Simulation summary

cubic CdSe in F-43m, +2% biaxial strain in the (110) plane, other dimensions held by r²SCAN -> energy relative to the unstrained cell 7.228 meV/atom, mean in-plane stress, positive in tension 2.160 GPa
intermetallic CaAg3Ga2 in Cmmm by r2SCAN+D3(BJ)-ATM -> density of states within about 0.2 eV of the Fermi level 0.322 states/eV per atom
ytterbium nickel silicide YbNi2Si2 in I4/mmm, +0.75% biaxial strain in the (100) plane by GGA-PBEsol -> lowest optical phonon at the zone centre (negative if imaginary) 129.7 cm⁻¹
TlHIBr in Ima2 by GGA-PBEsol -> mean electronic relative permittivity 5.338, long-wavelength refractive index (mean over directions) 2.311
TiRhBi in F-43m by GGA-PBEsol -> electron effective mass 0.66 electron masses
intermetallic MnPd2Ga in Fm-3m by HSE -> volume 14.9 Å³ per atom
lithium hafnium iridium germanide LiHfIrGe in F-43m by LAK -> hole mass (harmonic mean over directions) 0.607 m_e
PtPdAg4 in Pmmm by r²SCAN -> volume 16.4 Å³ per atom
Al3BN2P2 in P-4m2 by DFT-LDA (remark: doubtful: the gap is so narrow that the bands may be inverted) -> hole mass (harmonic mean over directions) 0.413 m_e
H4SnNCl3 in R3, at 1.5 GPa by HSE06+D3 -> change in volume -10.86 %
intermetallic IrPt4 in I4/m, +2% uniaxial strain along [110] by MACE-MPA-0 (machine-learned potential) (remark: without LO-TO splitting) -> highest zone-center phonon 160 cm⁻¹
rubidium sodium magnesium oxide RbNaMgO2 in C2/c, +3% biaxial strain in the (001) plane, other dimensions held by GGA-PBEsol -> lowest optical phonon at the zone centre (negative if imaginary) 45.35 cm⁻¹, mean electronic relative permittivity 3.104, long-wavelength refractive index (mean over directions) 1.762
B2PAs in P-4m2, at 12 GPa by r²SCAN -> lowest optical phonon at the zone centre (negative if imaginary) 259.6 cm⁻¹, mean electronic relative permittivity 8.989, long-wavelength refractive index (mean over directions) 2.998
cubic SnO2 in Pa-3, +1.5% shear strain between [110] and [001] by HISS (remark: without LO-TO splitting) -> highest zone-center phonon 704 cm⁻¹; vs experimental value: unstrained SnO2 (rutile, P42/mnm): highest zone-centre phonon = 779.2 cm⁻¹ (powder, Raman)
intermetallic HfNi2Ga in Fm-3m by HSEsol -> calculated band gap 0.00 eV
palladium silicide Pd2Si in Immm by r²SCAN -> phonon-limited resistivity at 300 K 7.9 μΩ cm; vs experimental value: Pd2Si (P-62m): resistivity = 30 μΩ cm